First-principles data

As₂In₄PSb in Cm, biaxially strained by -2.25% in the (001) plane by GGA-PBEsol => energy relative to the unstrained structure 8.987 meV atom⁻¹, mean biaxial stress (tension positive) -2.094 GPa
Sb₈Te₉ in R3̄m by PBE+D3(BJ) => formation energy per atom -0.11 eV atom⁻¹
Ti8Si5Ge3 in Pm, +3% uniaxial strain along [010] by GGA-PBE => unit-cell edge length a 7.425 Å, b 3.638 Å, unit-cell edge length c 9.393 Å, D_calc 4.947 g/cm^3, nearest-neighbor distance averaged over all atoms 2.601 Å, minimum first-shell distance around Ti 2.591 Å
L12 TiZn₃ in Pm3̄m by r2SCAN meta-GGA => mean density of states in a window of roughly ±0.2 eV centred on E_F 0.749 states/eV per atom, mean Fermi speed 3.851 10⁵ m/s, Hill shear modulus 47.67 GPa, Young's modulus (Voigt–Reuss–Hill average) 125.4 GPa, C11 139.1 GPa, C12 99.93 GPa
cubic PbHfO3 in Pm-3m, at 5 GPa by GGA-PBEsol (remark: doubtful) => C11 390.1 GPa
C₂TaTi in P6̄m2 by GGA-PBE => average volume per atom 12.7 Å^3/atom
FeNbO₆Pb₂ in Pmm2, spins antiparallel between neighbouring (100) planes by B3LYP => magnetic moment 0.00 μB/atom
α-magnesium sulphate, +1.6% [010] uniaxial strain by GGA-PBEsol => unit-cell edge length a 5.156 Å, b 8.036 Å, unit-cell edge length c 6.463 Å, D_calc 2.985 g/cm^3, nearest-neighbor distance averaged over all atoms 1.570 Å, minimum first-shell distance around O 1.460 Å; vs experiment: MgSO4 (Cmcm): a = 5.169, b = 7.868, c = 6.467 Å (4.2 K, neutron powder diffraction, on the paper's own axes); unstrained MgSO4 (Cmcm): density = 2.93 g/cm³
zinc-blende CdSe in F-43m, +1% uniaxial strain along [110] by PBE0 => theoretical bandgap energy 2.01 eV; vs experiment: unstrained CdSe (zincblende, F-43m): band gap = 1.7 eV (300 K)
Cs₂GeI₆ in Fm3̄m by GGA-PBEsol => average volume per atom 40.4 Å^3/atom
AlBiO₃ in I4/mcm by r2SCAN meta-GGA (remark: doubtful) => hole eff. mass (directional harmonic avg.) 1.600 m_0
BiNbO₆Pb₂ in Amm2, biaxially strained by -1% in the (010) plane by GGA-PBE => average volume per atom 18.1 Å^3/atom
tantalum(V) oxide in Cmmm, biaxially strained by +2.4% in the (010) plane by GGA-PBEsol (remark: doubtful) => m_e* 0.40 m_0
Al3PAsSb in P3m1, -4.5% biaxial strain in the (0001) plane, other dimensions held by r2SCAN meta-GGA => nearest-neighbor distance averaged over all atoms 2.393 Å, minimum first-shell distance around Al 2.337 Å, longest Al–X distance (X = first-shell neighbor) 2.601 Å
CK in Immm by GGA-PBEsol => theoretical E_g (direct) 3.216 eV
BBe₂F₂O₃Rb in R32 by GGA-PBE => unit-cell edge length a 4.475 Å, unit-cell edge length c 20.52 Å, D_calc 2.804 g/cm^3, nearest-neighbor distance averaged over all atoms 1.624 Å; vs experiment: a = 4.434, c = 19.758 Å (R32, single crystal, X-ray diffraction)
B1 rubidium chloride, biaxially strained by +3% in the (001) plane, cell otherwise fixed by GGA-PBEsol (remark: without LO-TO splitting) => maximum zone-center phonon frequency (no LO-TO splitting) 117 cm-1; vs experiment: RbCl (Fm-3m): highest zone-centre phonon = 118 cm⁻¹ (film, far-infrared transmission)
AlBNP in P6̄m2, sheared by +4.5% between the [11̄00] and [112̄0] axes by DFT-LDA => energy relative to the unstrained structure 11.94 meV atom⁻¹, shear component of the stress tensor 6.128 GPa
Lu4ScGaAl2O12 in R3, +2.4% uniaxial strain along [1-100], other dimensions held by SevenNet-0 (machine-learned potential) => energy relative to the unstrained structure 6.149 meV atom⁻¹, uniaxial stress σ (positive in tension) 6.862 GPa
NbCrN2 in P4/mmm, +3% uniaxial strain along [100] by HSE06 hybrid DFT => magnetic moment 0.64 μB/atom
PtS₈Sn₃ in R3̄m, biaxially strained by -0.8% in the (0001) plane by HSE06@PBE => theoretical E_g (direct) 1.829 eV
hexagonal nickel(II) selenide by DFT-LDA => average volume per atom 14.3 Å^3/atom; vs experiment: volume = 15.51 Å³/atom (diffraction)
chromium oxybromide, two-dimensional (2D) nanosheet, strained -1.5% along both in-plane axes by optB86b-vdW => electron affinity χ 4.64 eV
NiAs-type MoN in P63/mmc by r2SCAN+rVV10 => mean density of states in a window of roughly ±0.2 eV centred on E_F 0.442 states/eV per atom, mean Fermi speed 7.309 10⁵ m/s
Cd₃HgS₂Se₂ in P3m1, biaxially strained by +2% in the (0001) plane by HSE06 hybrid DFT => theoretical bandgap energy 0.87 eV
GaInN₂ in P4̄m2, biaxially strained by -3% in the (001) plane by GFN1-xTB (tight binding) => energy relative to the unstrained structure 9.812 meV atom⁻¹, mean biaxial stress (tension positive) -3.581 GPa
MoSSe in P6̄m2, -1% [0001] uniaxial strain by PBE+D3(BJ) => unit-cell edge length a 3.211 Å, unit-cell edge length c 12.26 Å, D_calc 6.278 g/cm^3, nearest-neighbor distance averaged over all atoms 2.463 Å, minimum first-shell distance around S 2.413 Å, longest S–X distance (X = first-shell neighbor) 2.413 Å
C₃Hf₈N₃ in Cm, Cm site ordering, fraction of unlike pairs = 67% by SevenNet-0 (machine-learned potential) => K_0 206 GPa
cobalt in Fm3̄m by PBE+rVV10L => mean density of states in a window of roughly ±0.2 eV centred on E_F 1.173 states/eV per atom, mean Fermi speed 3.730 10⁵ m/s, degree of spin polarisation around E_F -74.24 %, Hill shear modulus 106.7 GPa, Young's modulus (Voigt–Reuss–Hill average) 275.6 GPa, C11 306.0 GPa; vs experiment: Young's modulus = 199.7 GPa (β (fcc), 298 K), C11 = 225 GPa (298 K); Co (hcp, P63/mmc): shear modulus = 76.4 GPa
TiAl3-type Ga₃Ta by GGA-PBE => mean density of states in a window of roughly ±0.2 eV centred on E_F 0.210 states/eV per atom, unscreened plasma frequency along c 2.685 eV, ρ_0λ averaged over transport directions 35.08 10⁻¹⁶ Ω m², ab-plane ρ × λ 37.43 10⁻¹⁶ Ω m², ρ × λ parallel to the c axis 31.17 10⁻¹⁶ Ω m²
O₉Pb₃Ti₂Zr in Pmm2, biaxially strained by +3% in the (100) plane, cell otherwise fixed by DFT-LDA (remark: doubtful) => hole eff. mass (directional harmonic avg.) 0.533 m_0
Co₄Ge₃Si in R3 by MACE-MPA-0 (machine-learned potential) => average volume per atom 12.0 Å^3/atom